- TiSnSe4 in P2/c, sheet, 1 layer: DFT-LDA E_vac − E_VBM 5.95 eV
- VCl3 in P-31m, neutral V vacancy, 24-atom cell: HSE06+D3(BJ) (remark: doubtful) calculated largest eigenvalue gap in the neighborhood of the Fermi level 1.707 eV [expt.: VCl3 (R-3): band gap 2.08 eV (film, 1 layer, 4.3 K, scanning tunnelling spectroscopy)]
- Ge2Si5C in Amm2, B substituting for C, 1 in 4: r2SCAN meta-GGA density of states within about 0.4 eV of the Fermi energy 0.125 states/eV per atom
- (100)-oriented LaNi₂Si₂ surface in P4/nmm, 4.0 Å thick: DFT (PBEsol) workfunction 3.76 eV
- CaSnP₂O₈ in C2/m: HISS calculated largest eigenvalue gap in the neighborhood of the Fermi level 6.621 eV, calculated HOMO-LUMO gap 6.621 eV
- Y2TeSe in P4mm, neutral Se-on-Te antisite, 32-atom cell, from the pure elements: OFR2 (remark: doubtful: it includes the strain energy of another functional's geometry) energy of formation -0.82 eV
- Cu₂CdSiS₃Se in Cm: r2SCAN meta-GGA calculated direct gap Eg,dir 1.244 eV
- Mg8LaAg4 in I4/mmm: MACE-MPA-0 (machine-learned potential) modulus of rigidity (Hill average) 22.37 GPa, VRH Young's modulus 57.85 GPa, C11 86.22 GPa, C12 22.15 GPa, C13 27.90 GPa, C33 92.17 GPa
- RhAg7 in Fm-3m: HSE06 hybrid DFT density of states within about 0.4 eV of the Fermi energy 0.305 states/eV per atom, modulus of rigidity (Hill average) 31.96 GPa, VRH Young's modulus 86.99 GPa, C11 126.5 GPa, C12 93.11 GPa, C44 49.27 GPa
- SrAu2ZnSn in I-4m2, neutral Sn vacancy, 25-atom cell: DFT (PBEsol) density of states within about 0.4 eV of the Fermi energy 0.458 states/eV per atom
- ordered Cd₀.₅Hg₀.₅S₀.₂₅Se₀.₇₅ in Amm2: r2SCAN meta-GGA modulus of rigidity (Hill average) 14.61 GPa, VRH Young's modulus 40.13 GPa, excess enthalpy over a mechanical mixture of Amm2 Cd₄SSe₃ and Amm2 Hg₄SSe₃ 4.594 meV per atom, VRH Poisson's ratio 0.373, isotropic aggregate VP 3.323 km s⁻¹, S-wave velocity of the polycrystalline material 1.494 km s⁻¹
- Pt3Al2 in P63/mmc, (10-11) surface, 8.8 Å film: DFT (PBEsol) workfunction 4.88 eV